Computed values

Gd$_{3}$BiO$_{7}$ [Cmcm] | r²SCAN | sizes of spin moments (with spin-orbit coupling, Gd) 6.82 μB
La$_{3}$RuAl$_{3}$Si$_{2}$ [P$\bar{6}$2m], Ru-99 Moessbauer spectrometry | r²SCAN | isomer shift against Ru metal (Ru) -0.21 mm/s | quadrupole coupling (Ru) -0.38 mm/s | field gradient Vzz (Ru) -4.97 ×10²¹ V/m² | field gradient's asymmetry (Ru) 0.00
PbIr$_{2}$O$_{6}$ [P$\bar{3}$1m] | HSE06 | theoretical band gap 0.0 eV
EuMgPd [Pnma] | r2SCAN+U | mean spins with what they induce (Eu) 7.2 μB
Ca$_{3}$Ga$_{2}$Cl$_{8}$ [C2/m] | HSE06 | theoretical band gap 5.0 eV
SrCaOTe [P4/nmm] | r²SCAN | mean Bader basin volume (Sr) 19.4 Å³ | mean Bader basin volume (Ca) 13.3 Å³ | mean Bader basin volume (O) 17.1 Å³ | mean Bader basin volume (Te) 50.3 Å³
HeAs$_{2}$O$_{3}$ [Fd$\bar{3}$m] | r2SCAN+rVV10 | field gradient Vzz (O) 12.1 ×10²¹ V/m² | field gradient's asymmetry (O) 0.70 | quadrupole coupling size (O) 7.50 MHz | highest NQR line (O) 2.08 MHz
FeZr(PO4)3 [Pna21] | HSE06 | sizes of the largest moments within atomic spheres (Fe) 4.06 μB | sizes of the largest moments within atomic spheres (O) 0.40 μB
ordered In$_{0.5}$Al$_{0.5}$CrO$_{3}$ [R3] | HSE06 | theoretical least direct gap 4.35 eV
Y$_{3}$ScP$_{4}$ [Cmmm] | r²SCAN | interband ε2 (0.5 eV) 0.86 | interband ε2 (0.75 eV) 0.61 | interband ε2 (1 eV) 7.0 | interband ε2 (1.25 eV) 11 | interband ε2 (1.5 eV) 13 | interband ε2 (2 eV) 11
Y$_{2}$MgNi$_{4}$Sn$_{3}$ [P$\bar{4}$m2] | r²SCAN | electrons per atom (filled shells, Sn 5p) 3.3 | band centre from the Fermi level (filled shells, Sn 5p) -3.04 eV
MgF2 [I41/amd] | r²SCAN | field gradient Vzz (Mg) 0.26 ×10²¹ V/m² | field gradient's asymmetry (Mg) 0.00 | quadrupole coupling size (Mg) 1.25 MHz | highest NQR line (Mg) 0.374 MHz | field gradient Vzz (F) -4.23 ×10²¹ V/m² | field gradient's asymmetry (F) 0.59 [experimental value: MgF2 (P42/mnm): field gradient asymmetry = 0.32 (for Mg, at the Mg site, by nuclear magnetic resonance, on a powder), quadrupole coupling = 3.51 MHz (for Mg, for ²⁵Mg, by nuclear magnetic resonance, on a powder)]